First-principles data

[HSE] AlGe2P in Pmm2, orthorhombic: calculated bandgap energy = 0.80 eV
[HSE] Bi2Ge2O7 in Fd-3m: calculated bandgap energy = 3.82 eV
[r²SCAN] magnesium thioaluminate in I-4, tetragonal: calculated bandgap energy = 3.84 eV [experiment: MgAl2S4 (Pnma): band gap = 4.33 eV (single crystal, 13 K, optical absorption)]
[HSE] Ce2CdN2Se2 in P42/nmc, tetragonal: calculated bandgap energy = 1.91 eV
[r²SCAN] CaAl3 in P63/mmc: calculated bandgap energy = 0.00 eV
[HSE] LiI in I4/mmm: calculated bandgap energy = 4.43 eV [experiment: LiI (NaCl structure, Fm-3m): band gap = 6.1 eV]
[r²SCAN] BiMgSbO6 in P42nm, tetragonal: calculated bandgap energy = 0.74 eV
[r²SCAN] SrFe2Al4Si2 in P4/mmm: calculated bandgap energy = 0.00 eV
[HSE] ScAl7N8 in P3m1, trigonal: calculated bandgap energy = 5.35 eV
[HSE] WAs2Te2 in P3m1, trigonal: calculated bandgap energy = 1.09 eV
[HSE] YScTe2S2 in P1, triclinic: calculated bandgap energy = 0.44 eV
[HSE] SiB in P63/mmc, hexagonal: calculated bandgap energy = 0.00 eV